{"formula": "ordered W0.25Mo0.75S2", "sg": "P63/mmc", "xc": "GFN1-xTB (tight binding)", "remark": "doubtful: it relaxed to a cell whose proportions differ from the given one's by over 8%", "average volume per atom [Å3/atom]": 17.6}
{"formula": "Al2Ge2O5", "sg": "P-3m1", "xc": "PBE", "remark": "doubtful: it includes the strain energy of another functional's geometry", "E_f [eV atom⁻¹]": -1.70}
{"formula": "CaSrO4", "sg": "C2/m", "xc": "MACE-MPA-0+D3(BJ) (machine-learned potential)", "incompressibility [GPa]": 91}
{"formula": "LaTiGe", "sg": "P4/nmm", "xc": "r²SCAN", "remark": "doubtful: it includes the strain energy of another functional's geometry", "E_f [eV atom⁻¹]": -0.70}
{"formula": "Ni3AuIn2", "sg": "I4mm", "xc": "SevenNet-0 (machine-learned potential)", "E_f [eV atom⁻¹]": -0.06}
{"formula": "ordered Mg0.5Zn0.5O", "sg": "Pmn21", "xc": "PBEsol", "remark": "doubtful: it includes the strain energy of another functional's geometry", "E_f [eV atom⁻¹]": -2.04}
{"formula": "AuHg", "sg": "P63/mmc", "case": "on the lattice of AuSn", "xc": "r²SCAN", "average DOS within approximately ±0.2 eV of the Fermi level [states/eV per atom]": 0.228, "average Fermi velocity [10⁵ m/s]": 12.01}
{"formula": "Zr2CoCu", "sg": "Pm", "xc": "PBE", "average volume per atom [Å3/atom]": 17.0}
{"formula": "Zr3Ge3N8", "sg": "R3", "case": "+2% (0001) biaxial strain, out-of-plane dimension fixed", "xc": "PET-MAD-S 1.6 (machine-learned potential)", "strain energy [meV per atom]": 7.172, "avg. in-plane stress (+ = tension) [GPa]": 3.921}
{"formula": "Pb7S4Se3", "sg": "R-3m", "case": "R-3m order with 43% unlike pairs", "xc": "PET-OMat-S (machine-learned potential)", "average volume per atom [Å3/atom]": 28.3}
{"formula": "In3P2As", "sg": "Pmn21", "xc": "PET-MAD-S 1.6 (machine-learned potential)", "G_VRH [GPa]": 28.03, "Young's modulus E in the Hill approximation [GPa]": 73.02, "Γ-point frequency of the computational cell's topmost phonon branch [cm^-1]": 331.6, "energy per atom referenced to the Pmm2 atomic arrangement [meV per atom]": 0.334, "VRH Poisson's ratio": 0.302, "Vickers hardness predicted by an empirical model [GPa]": 4.233}
{"formula": "AlB2N3", "sg": "Fmm2", "xc": "HSE06@PBE", "calculated energy band gap [eV]": 3.63}
{"formula": "ordered NaCl0.6I0.4", "sg": "C2/m", "case": "(001) in-plane biaxial strain of +0.5%", "xc": "PBE", "average volume per atom [Å3/atom]": 27.9}
{"formula": "In8Te3Se3S2", "sg": "P3m1", "case": "+2.4% uniaxial strain along [1-100], other dimensions held", "xc": "PET-OMat-S+D3(BJ) (machine-learned potential)", "strain energy [meV per atom]": 3.103, "σ_uniaxial (tensile > 0) [GPa]": 1.329}
{"formula": "zinc selenide (ZnSe)", "sg": "P63/mmc", "xc": "PBEsol", "average DOS within approximately ±0.2 eV of the Fermi level [states/eV per atom]": 0.158, "average Fermi velocity [10⁵ m/s]": 3.563}
{"formula": "Au2BiInO4", "sg": "P-3m1", "xc": "r²SCAN", "crystallographic density Dx [g/cm³]": 9.825, "avg. NN distance rNN [Å]": 2.098, "lattice parameter along the a axis [Å]": 3.495, "c lattice constant [Å]": 12.49, "mean bond length between the In site and its 6 nearest neighbours [Å]": 2.235}
{"formula": "ZnCdO2", "sg": "P4/mmm", "case": "+2.4% biaxial strain in the (100) plane", "xc": "rev-vdW-DF2+U", "average DOS within approximately ±0.2 eV of the Fermi level [states/eV per atom]": 0.101, "strain energy [meV per atom]": 9.300, "avg. in-plane stress (+ = tension) [GPa]": 5.481}
{"formula": "tetragonal PbTiO3", "sg": "P4mm", "case": "at 8 GPa", "xc": "HSE06", "calculated energy band gap [eV]": 2.82}
{"formula": "tungsten disilicide (WSi2)", "sg": "P6422", "case": "fixed CrSi2 cell", "xc": "PBE", "avg. NN distance rNN [Å]": 2.470, "mean bond length between the W site and its 10 nearest neighbours [Å]": 2.522}
{"formula": "coesite (SiO2)", "sg": "C2/c", "case": "-3% biaxial strain in the (001) plane", "xc": "PBEsol", "remark": "without LO-TO splitting", "maximum zone-center phonon frequency (no LO-TO splitting) [cm^-1]": 1260, "lab value": "unstrained SiO2 (rutile (stishovite), P42/mnm): highest zone-centre phonon = 967 cm⁻¹ (Raman scattering)"}
{"formula": "WTaRh3Al7", "sg": "P312", "xc": "PBE", "average volume per atom [Å3/atom]": 15.3}
{"formula": "ZrTa3Si4", "sg": "Pm", "xc": "LAK", "average volume per atom [Å3/atom]": 16.0}
{"formula": "cubic rubidium lead iodide", "sg": "Pm-3m", "xc": "PBEsol", "calculated Eg (direct) [eV]": 1.396}
{"formula": "InGaN2", "sg": "Pmc21", "xc": "PET-OMAD-S+D3(BJ) (machine-learned potential)", "E_f [eV atom⁻¹]": -0.35}
{"formula": "copper aluminum oxide (CuAlO2)", "sg": "P3m1", "xc": "MACE-MPA-0 (machine-learned potential)", "second-order elastic constant C44 [GPa]": 24.47, "VRH Poisson's ratio": 0.327, "longitudinal sound velocity vl (polycrystalline) [km/s]": 5.635, "transverse wave speed cT in a polycrystalline solid [km/s]": 2.857, "elastic-constant Debye temperature TD [K]": 420.2}
{"formula": "tetragonal rutile tin dioxide", "case": "-0.75% axial strain in the [100] direction", "xc": "PBEsol", "average volume per atom [Å3/atom]": 12.1, "lab value": "unstrained SnO2 (P42/mnm): volume = 11.91 Å³/atom (diffraction)"}
{"formula": "ordered AgGa1.75Al0.25", "sg": "Amm2", "xc": "rSCAN", "calculated energy band gap [eV]": 0.00}
{"formula": "rock-salt indium nitride", "xc": "revPBE", "G_VRH [GPa]": 91.31, "Young's modulus E in the Hill approximation [GPa]": 228.2, "second-order elastic constant C11 [GPa]": 235.8, "second-order elastic constant C12 [GPa]": 109.8, "second-order elastic constant C44 [GPa]": 117.1, "VRH Poisson's ratio": 0.249}
{"formula": "Sc3AlB2N6", "sg": "Amm2", "xc": "rev-vdW-DF2", "E_f [eV atom⁻¹]": -0.83}
{"formula": "ordered In0.6Al0.4P", "sg": "I-4m2", "case": "(001) in-plane biaxial strain of -1%", "xc": "PET-OMat-S (machine-learned potential)", "strain energy [meV per atom]": 1.542, "avg. in-plane stress (+ = tension) [GPa]": -1.034}
{"formula": "ordered W0.5Mo0.5Si2", "sg": "C2/m", "case": "-3% axial strain in the [001] direction", "xc": "PET-MAD-S 1.6 (machine-learned potential)", "average volume per atom [Å3/atom]": 13.1}
{"formula": "potassium bifluoride (KHF2)", "sg": "I4/mcm", "case": "(110) in-plane biaxial strain of -2.4%", "xc": "HSE06@PBE", "calculated energy band gap [eV]": 9.91}